Fe2C (Pnnm) by PBE → E_form 0.04 eV atom⁻¹ [expt.: Fe2C (phase not stated): formation enthalpy = 20.6 kJ/mol (298 K)]
Ru2TaSi (Fm-3m, #225) by PBE → magnetization M 0.05 μ_B/atom
niobium mononitride (Pm-3m, #221) by r2SCAN → calculated density 6.97 g/cm^3, energy above the convex hull of competing phases 604 meV atom⁻¹, atomization energy per atom 6.34 eV atom⁻¹, DOS at the Fermi level 0.85 per eV per atom [expt.: NbN (NaCl type, Fm-3m): cohesive energy = 7.49 eV per atom; NbN (fcc, Fm-3m): density = 8.4 g/cm³ (298 K)]
Ba3SnO (I4/mcm, #140) by r2SCAN → average volume per atom 32.7 A^3/atom [expt.: Ba3SnO (Pm-3m): volume = 32.34 Å³/atom (diffraction)]
NdAsS (Pnma, #62) by PBE (remark: 4f levels left out) → calculated E_gap 0.00 eV
La2BiI2 (P-3m1, #164) by r2SCAN+rVV10 → magnetization M 0.00 μ_B/atom
YCo3B2 (P6/mmm, #191) by r2SCAN → maximum on-site magnetic moment 0.62 Bohr magnetons, μ_0M_s 0.00 T, abs(P(EF)) 0.0 %, E(lowest non-FM order) − E(FM) -16.2 meV per magnetic atom
gallium orthophosphate (I-4, #82) by r2SCAN0 → magnetization M 0.00 μ_B/atom
KFeSe2 (C2/c, #15) by r2SCAN+rVV10 → average volume per atom 27.0 A^3/atom
lithium orthogermanate (P-1, #2) by r2SCAN → average volume per atom 9.1 A^3/atom [expt.: Li4GeO4 (Cmcm): volume = 9.60 Å³/atom (diffraction)]
ZrMoC2 (P63/mmc, #194) by r2SCAN → E_form -0.59 eV atom⁻¹
PdTiF8 (Imm2, #44), species: F2 by PBE → energy required to liberate one F2 molecule 1.78 eV per molecule, mass loss as F2 in the first decomposition step 6.2 %